PBEsol gives Co2B (dicobalt boride) (P63/mmc, #194) (cell parameters taken from Pt2B) an elastic constant C44 of 28.86 GPa and a largest spin moment on one atom of 1.286 μB. When unstrained Co2B (tetragonal I4/mcm) is measured, the ordered moment is 0.76 μB (for Co, magnetization).
SevenNet-l3i5 (machine-learned potential) gives Fe2GaMn4Pb (P-4m2, #115) (remark: not the ground state; doubtful: it relaxed to a cell whose proportions differ from the given one's by over 8%) an elastic constant C44 of 73.60 GPa and a Poisson's ratio (Hill average) of 0.296.